Computed values

compound, space group, case, method, remark, result, experimental value
FeO (ferrous oxide), C2/c, -, r2SCAN+U, -, V/N 10.3 Å³ per atom, "FeO (R-3m): volume = 10.04 Å³/atom (12 K, diffraction)"
Ti3Na2N4, P-3m1, -, DFT-r2SCAN, -, V/N 12.1 Å³ per atom, -
full-Heusler AlAu2Sc(211) slab, -, -, DFT-r2SCAN, -, WF 3.99 eV, -
NbAs2, C2/m, -, DFT-r2SCAN, -, calculated Eg 0.00 eV, "band gap = 0 eV (a metal, no gap)"
Cu2BaO3, P4_12_12, -, r2SCAN+U, -, density 6.25 g/cm3, -
MnGe (manganese monogermanide), P6_3/mmc, -, DFT-r2SCAN, -, density 6.50 g/cm3; energy relative to competing phases 30 meV per atom; cohesion energy 3.68 eV atom⁻¹; DOS at the Fermi level 0.27 per eV per atom, -
CsPF6, F-43m, -, "a learned potential, harmonic, on a structure that the potential relaxed and DFT didn't", -, "lowest zone-center optical phonon frequency (MLIP, imaginary shown as negative) 63 cm^-1; MLIP highest zone-center phonon frequency without the non-analytical correction 859 cm^-1; lowest cell-doubling zone-boundary phonon frequency (MLIP, imaginary modes shown as negative) 14 cm^-1; wavenumber of the largest imaginary mode from a machine-learned force field (written as negative, 0 if absent) 0 cm^-1; upper limit of the phonon spectrum predicted by an ML potential 914 cm^-1; mean phonon frequency ⟨ω⟩ (MLIP) 381 cm^-1", -
Be7C2N2, Fd-3m, -, diffusion Monte Carlo on cohesion (with LDA's fixed nodes), -, atomisation energy per atom calculated with diffusion QMC 5.03 eV atom⁻¹, -
IrBiYO5, C2/m, -, r2SCAN+rVV10, -, "maximum magnetic moment on an individual atom 0.36 Bohr magnetons; magnetization 0.00 T; abs((N_↑ − N_↓)/(N_↑ + N_↓)) at EF 0.00 %; lowest energy among non-FM spin configurations, referenced to FM -17 meV per magnetic atom", -
As2O3 (diarsenic trioxide), Cc, -, "G0W0@r2SCAN, before the exciton", -, calculated fundamental gap from G0W0 without electron–hole interaction 6.32 eV, -
In4B, C2/m, -, DFT-r2SCAN, -, E_f 0.06 eV atom⁻¹, -
NbO4SeF, P2_1/c, -, r2SCAN+rVV10, -, E_f -2.11 eV atom⁻¹, -
double perovskite TaLa2LiO6, -, -, DFT-r2SCAN, -, rigidity modulus 57 GPa; Young's modulus 145 GPa, -
Mn2Ca2C3, C2/m, "double counting: fixed, bands: pbesol, kelvin: 600", PBEsol+DMFT at 600 K with a fixed double counting, -, magnetic-ion PDOS normalized to the total DOS at the poorer DMFT gap edge (0 when the gap is absent or determined by a wide band) 0.00 %, -
Co2WNb, R3m, -, DFT-r2SCAN, -, E_f -0.01 eV atom⁻¹, -
CoRh2, R-3m, -, DFT-r2SCAN, the magnetic order is undecided, "maximum magnetic moment on an individual atom 2.09 Bohr magnetons; magnetization 0.00 T; abs((N_↑ − N_↓)/(N_↑ + N_↓)) at EF 0.00 %; lowest energy among non-FM spin configurations, referenced to FM -2 meV per magnetic atom", -